Task: estimate the PBEsol result for a 2D slab of Al₂SeS.
Answer: EA 4.07 eV

Task: estimate the PBEsol result for NbP [P-6m2, #187].
Answer: cell parameter a 3.291 Å, unit-cell edge length c 3.320 Å, ρ_calc 6.605 g/cc, mean distance to the closest neighbouring atom 2.523 Å, shortest P–neighbor distance in the first coordination shell 2.523 Å and maximum first-shell bond length around phosphorus 2.523 Å
In the lab, NbP (α) shows a density of 6.4 g/cm³ (X-ray).

Task: estimate the PBEsol+D3 result for GaIn₂Sb₃ [I-4m2, #119] (remark: without LO-TO splitting).
Answer: highest phonon wavenumber at q = 0 (without LO–TO splitting) 208 cm^-1

Q: What does PET-OMat-S (machine-learned potential) give for FeNi [Cm, #8]?
A: The V/N is 11.2 A^3/atom.
Measurements on FeNi (P4/mmm) find a volume of 11.49 Å³/atom (diffraction).

Task: estimate the PET-MAD-S 1.6 (machine-learned potential) result for TaTi₂ [P3m1, #156].
Answer: elastic stiffness constant C44 24.33 GPa

Q: What does r2SCAN+rVV10 give for NbSSe [R3m] (remark: doubtful: it includes the strain energy of another functional's geometry)?
A: The ΔHf is -1.12 eV/atom.

Q: What does PBE give for shandite-type Sn₂Co₃S₂ (+1.5% biaxial strain parallel to (10-10))?
A: The unit-cell edge length c is 13.36 Å, the ρ_calc is 7.070 g/cc, the mean distance to the closest neighbouring atom is 2.319 Å, the shortest Sn–neighbor distance in the first coordination shell is 2.681 Å, the maximum first-shell bond length around tin is 2.942 Å and the strain perpendicular to the (10-10) plane is -1.171 %.
When unstrained Sn2Co3S2 (rhombohedral, R-3m) is measured, the density is 7.25 g/cm³ (298 K, calculated from X-ray cell). When unstrained Sn2Co3S2 (shandite, R-3m) is measured, a = 5.368, c = 13.183 Å (single crystal, hexagonal setting, diffraction).

Task: estimate the revPBE+D3(BJ) result for In₃NAsSb [P3m1, #156] (at a pressure of 0.5 GPa).
Answer: calculated energy gap 0.00 eV

Task: estimate the PBE+D3(BJ) result for MoW₃Se₈ [Pmm2, #25] (+3% biaxial strain parallel to (010)).
Answer: mh* (harmonic average over directions) 0.739 m_0, energy difference ΔE with respect to the unstrained lattice 23.71 meV per atom and direction-averaged in-plane stress σip (positive for tension) 6.169 GPa

Task: estimate the PET-OMat-S (machine-learned potential) result for NiPtCo₂Si₄ [Pm, #6] (-1% biaxial strain parallel to (010)).
Answer: energy difference ΔE with respect to the unstrained lattice 1.167 meV per atom and direction-averaged in-plane stress σip (positive for tension) -1.469 GPa

Task: estimate the PBEsol result for PdSi [Pm-3m, #221] (at a pressure of 1.5 GPa).
Answer: cell parameter a 3.018 Å, ρ_calc 8.126 g/cc and mean distance to the closest neighbouring atom 2.614 Å
Measurements on PdSi (MnP type, Pnma) at ambient pressure find a density of 7.62 g/cm³ (X-ray density).

Q: What does PBE give for AlGa₄InN₆ [P3m1, #156]?
A: The calculated lowest direct band-gap energy E_dir is 0.923 eV.

Task: estimate the PBE0@PBE result for Zr₃HfO₈ [P-4m2, #115].
Answer: calculated energy gap 6.86 eV

Q: What does PBE give for Ni₂Co₂Zr₃Si₅ [Pmm2, #25]?
A: The density of states within about 0.4 eV of the Fermi energy is 0.387 states/eV per atom.

Q: What does PW91 give for PtRb₂C₂ [P-3m1, #164]?
A: The electron band mass is 0.31 m_0.

Q: What does LDA give for AlBNSb [P-6m2]?
A: The ΔHf is 0.19 eV/atom.